Q: What does SevenNet-0 (machine-learned potential) give for monoclinic magnesium phosphide (space group C2/m) ((001) in-plane biaxial strain of -2.4%)?
A: The atomic volume is 20 Å³/atom.
Experimentally, unstrained Mg3P2 (Pn-3m) has a volume of 20.75 Å³/atom (diffraction).

Task: estimate the MACE-MPA-0 (machine-learned potential) result for A15 Ta$_{3}$Sn (pressurized to 6 GPa).
Answer: atomic volume 18 Å³/atom
Experiment gives Ta3Sn (Pm-3n) at ambient pressure a volume of 18.36 Å³/atom (diffraction).

Q: What does AM05 give for hexagonal FePb (space group P6/mmm) (parallel spins)?
A: The magnetization M is 1.1 Bohr magnetons per atom.

Task: estimate the PBEsol result for tetragonal NaLi$_{2}$MoO$_{4}$ (space group I$\bar{4}$2m).
Answer: atomic volume 12 Å³/atom

Task: estimate the PBEsol result for SmMnGe (space group P4/nmm).
Answer: crystal density 8.011 g/cm³, ⟨d$_{NN}$⟩ 2.635 angstrom, lattice parameter along the a axis 3.951 angstrom, unit-cell edge length c 7.381 angstrom and ⟨d$_{NN}$⟩ (Mn site, 4-fold coordination) 2.452 angstrom
Experiment gives it a = 4.134 Å (powder diffraction).

Q: What does LAK give for tetragonal PbGe$_{3}$ (space group I$\bar{4}$2d)?
A: The atomic volume is 29 Å³/atom.

Task: estimate the PBEsol result for trigonal MgZn$_{3}$SSe$_{3}$ (space group P3m1).
Answer: directionally averaged hole effective mass (harmonic mean) 0.345 m_0, modulus of rigidity (Hill average) 23.36 GPa, aggregate Young's modulus Y (VRH) 62.29 GPa, second-order elastic constant C$_{11}$ 96.24 GPa and second-order elastic constant C$_{12}$ 47.51 GPa

Task: estimate the LDA result for monoclinic Ca$_{2}$Ru$_{3}$O$_{8}$ (space group C2/m).
Answer: DOS within ~0.4 eV of E$_{F}$ 0.653 states/eV per atom, spin polarization near E$_{F}$ -9.23 % and maximum local spin moment 0.319 μ_B

Task: estimate the WC result for monoclinic Ta$_{4}$Mo$_{3}$ (space group C2/m).
Answer: DOS within ~0.2 eV of E$_{F}$ 0.699 states/eV per atom

Task: estimate the HSE06 result for monoclinic In$_{2}$F$_{3}$ (space group C2/m) (+1.5% biaxial strain in (001), no Poisson relaxation).
Answer: ⟨d$_{NN}$⟩ 2.230 angstrom, shortest F nearest-neighbour distance 2.157 angstrom and longest F–neighbour distance in the first coordination sphere 2.952 angstrom

Q: What does v2-sregTM give for rhombohedral Ca$_{2}$MgRhO$_{6}$ (space group R$\bar{3}$)?
A: The magnetization M is 0.3 Bohr magnetons per atom.

Q: What does MACE-MPA-0 (machine-learned potential) give for CsHgAs3O6 (space group R3)?
A: The modulus of rigidity (Hill average) is 4.28 GPa, the aggregate Young's modulus Y (VRH) is 12.09 GPa, the second-order elastic constant C$_{11}$ is 26.50 GPa, the second-order elastic constant C$_{12}$ is 21.37 GPa, the second-order elastic constant C$_{13}$ is 14.99 GPa and the second-order elastic constant C$_{33}$ is 64.02 GPa.

Q: What does r²SCAN give for orthorhombic Zn$_{3}$STe$_{2}$ (space group C222) ((001) in-plane biaxial strain of -1.5%)?
A: The atomic volume is 23 Å³/atom.

Task: estimate the PBEsol+D3 result for orthorhombic dichlorodifluoromethane (space group Fdd2) (pressurized to 4 GPa).
Answer: theoretical min. direct gap 5.654 eV

Task: estimate the HSE06 result for rhombohedral Ba$_{2}$ZnSeO$_{6}$ (space group R$\bar{3}$m) (at the lattice parameters of Ba$_{2}$ZnTeO$_{6}$).
Answer: theoretical electronic band gap 2.6 eV

Q: What does HSE06 give for tetragonal Cs$_{2}$Cd$_{2}$PBi (space group P4mm)?
A: The theoretical min. direct gap is 0.517 eV.

Task: estimate the BEEF-vdW result for BaZnO2 (space group P4/nmm).
Answer: enthalpy of formation -2.1 eV per atom

Task: estimate the PET-OMAD-S (machine-learned potential) result for monoclinic PtPdSi$_{2}$ (space group P2$_{1}$/m) ((010) in-plane biaxial strain of +2.4%).
Answer: atomic volume 15 Å³/atom

Task: estimate the rVV10 result for monoclinic C$_{2}$H$_{16}$B$_{9}$N (space group P2$_{1}$).
Answer: atomic volume 9 Å³/atom
In the lab, it shows a volume of 8.97 Å³/atom (293 K, diffraction).

Q: What does r²SCAN give for orthorhombic RhMn$_{3}$Ag$_{2}$ (space group Amm2) (remark: not the ground state)?
A: The DOS within ~0.2 eV of E$_{F}$ is 0.518 states/eV per atom, the spin polarization near E$_{F}$ is -27.29 % and the maximum local spin moment is 4.187 μ_B.

Task: estimate the r²SCAN result for tetragonal NbAg$_{4}$ (space group I4/m).
Answer: enthalpy of formation 0.3 eV per atom

Q: What does r2SCAN+rVV10 give for orthorhombic C$_{4}$H$_{11}$NO$_{2}$Te (space group Pmn2$_{1}$)?
A: The directionally averaged hole effective mass (harmonic mean) is 1.500 m_0.

Task: estimate the r2SCAN+rVV10 result for trigonal NbSnPtS$_{6}$ (space group P3m1) (pressurized to 2 GPa).
Answer: DOS within ~0.2 eV of E$_{F}$ 0.255 states/eV per atom

Task: estimate the rVV10 result for monoclinic HfZrPtS$_{6}$ (space group Cm) (remark: without LO-TO splitting).
Answer: top zone-centre optical mode 344 cm-1

Task: estimate the LC-ωPBE result for rhombohedral CoRh$_{3}$As$_{4}$S$_{4}$ (space group R3).
Answer: theoretical electronic band gap 6.2 eV

Q: What does MACE-MPA-0 (machine-learned potential) give for LaCuSO (space group R3m)?
A: The atomic volume is 23 Å³/atom.
Experiment gives LaCuSO (P4/nmm) a volume of 17.00 Å³/atom (diffraction).

Q: What does rev-vdW-DF2 give for trigonal HfZrVS$_{6}$ (space group P312)?
A: The magnetization M is 0.1 Bohr magnetons per atom.

Task: estimate the LDA result for monoclinic C$_{4}$H$_{6}$ (space group C2/m) ((001) in-plane biaxial strain of -1.5%).
Answer: atomic volume 8 Å³/atom

Q: What does r²SCAN give for Co4NiVS8 (space group R3m) (+3% biaxial strain in the (0001) plane)?
A: The lattice parameter along the a axis is 6.999 angstrom, the unit-cell edge length c is 15.46 angstrom, the crystal density is 4.572 g/cm³, the ⟨d$_{NN}$⟩ is 2.231 angstrom, the shortest Ni nearest-neighbour distance is 2.149 angstrom and the longest Ni–neighbour distance in the first coordination sphere is 2.176 angstrom.

Task: estimate the WC result for monoclinic Hf$_{2}$TaW$_{6}$ (space group C2/m) (at the lattice parameters of Ti$_{2}$TaW$_{6}$).
Answer: DOS within ~0.2 eV of E$_{F}$ 0.691 states/eV per atom

Q: What does PBEsol give for NbCr6Mo (space group P4/mmm) (+3.38% shear strain between [100] and [001])?
A: The DOS within ~0.2 eV of E$_{F}$ is 0.556 states/eV per atom, the total energy per atom referenced to zero strain is 4.172 meV/atom and the stress in shear is 3.128 GPa.

Q: What does HSE06 give for PtMn (space group P4/mmm) (+2% biaxial strain in the (100) plane)?
A: The theoretical electronic band gap is 0.0 eV.
In experiments on unstrained PtMn (P4/mmm), the band gap is 0 eV (metallic, no gap).